Simulation summary

MoWSe4 in P-3m1 (+1.2% uniaxial strain along [11-20]) was studied in PBE+D3(BJ), where its atomic volume equals 20.0 A^3/atom.
CaF2-type PtAl2 (+2% equibiaxial strain in (001)) was studied in GGA-PBE, where its ρ_calc equals 7.751 g/cm3, its average nearest-neighbor distance equals 2.589 Å, its shortest Al nearest-neighbour distance equals 2.589 Å, its maximum first-shell bond length around aluminum equals 2.589 Å and its relative change in the (001) interplanar spacing equals -2.365 %. Experimentally, unstrained PtAl2 (Fm-3m) has a density of 7.963 g/cm³ (X-ray).
In4Se3S in P3m1 (-2% equibiaxial strain in (0001)) was studied in PBE0@PBE, where its computed band gap equals 2.14 eV.
NaCl-type YP was studied in r2SCAN meta-GGA, where its atomic volume equals 22.9 A^3/atom. Measurements on it find a volume of 22.57 Å³/atom (diffraction).
Within GGA-PBE, GaIn3N4 (gallium indium nitride) in Pm (+1% equibiaxial strain in (001)) is found to have an a of 5.714 Å, a b lattice parameter of 3.518 Å, a cell length c of 6.018 Å, a ρ_calc of 6.453 g/cm3, an average nearest-neighbor distance of 2.083 Å and a shortest N nearest-neighbour distance of 1.984 Å.
A nanosheet of WSSe (biaxial strain ε_∥ = +1%) was studied in GGA-PBEsol, where its VBM depth below vacuum equals 5.42 eV.
Within GGA-PBEsol, AlGa3O6 (aluminum gallium oxide) in Cm (+1% equibiaxial strain in (010)) is found to have an a of 12.27 Å, a b lattice parameter of 2.991 Å, a cell length c of 5.834 Å, a ρ_calc of 5.309 g/cm3, an average nearest-neighbor distance of 1.867 Å and a shortest O nearest-neighbour distance of 1.842 Å.
CoNiSi2 (cobalt nickel silicide) in P4/mmm (-2.4% equibiaxial strain in (100)) was studied in GGA-PBEsol, where its D(E) averaged from about 0.2 eV below to about 0.2 eV above E_F equals 0.541 states/eV per atom, its strain-induced change in total energy equals 4.642 meV per atom and its half-trace of the in-plane stress tensor (compression negative) equals -2.302 GPa.
Within PET-OMat-S (machine-learned potential), InAlN2 (indium aluminum nitride) in Cm (ordered Cm structure with 54% unlike-atom pairs) is found to have an enthalpy of formation of -0.63 eV/atom.
Within PET-OMAD-S+D3(BJ) (machine-learned potential), MoSTe in R3m (+1.5% biaxial strain in the (0001) plane) is found to have an atomic volume of 19.6 A^3/atom.
A nanosheet of PtS2 (platinum sulfide) was studied in HSE06@PBE, where its VBM depth below vacuum equals 6.95 eV.
Within GGA-PBEsol, PbRuO2Se in P4/mmm (P = 15 GPa) is found to have a D(E) averaged from about 0.2 eV below to about 0.2 eV above E_F of 0.692 states/eV per atom.
NbMo2S3Se3 in P3m1 was studied in TPSS, where its computed band gap equals 0.00 eV.
CaCu2Si2 in I4/mmm (at 2 GPa) was studied in GGA-PBEsol, where its D(E) averaged from about 0.2 eV below to about 0.2 eV above E_F equals 0.300 states/eV per atom.
Within GGA-PBEsol, intermetallic Ag2CuSn in P21/m (-0.75% equibiaxial strain in (010)) is found to have a D(E) averaged from about 0.2 eV below to about 0.2 eV above E_F of 0.246 states/eV per atom, a strain-induced change in total energy of 0.868 meV per atom and a half-trace of the in-plane stress tensor (compression negative) of -1.029 GPa.
Zr2WTiSi4 in Pm (-0.8% uniaxial strain along [100]) was studied in r2SCAN meta-GGA, where its maximum first-shell bond length around silicon equals 2.828 Å and its average transverse strain equals 0.209 %.